Calculated properties

[GGA-PBEsol] CdVO3 (Cmcm): cell volume per atom = 16 Å³ per atom [measured: CdVO3 (Pnma): volume 13.39 Å³/atom (diffraction)]
[r²SCAN] monoclinic ZnN6 (C2), uniaxial strain ε = +1% along [100]: cell volume per atom = 14 Å³ per atom
[r²SCAN] YCuOSe (P4/nmm): cell volume per atom = 16 Å³ per atom
[OFR2] LaCu2InO4 (P-3m1): cell volume per atom = 16 Å³ per atom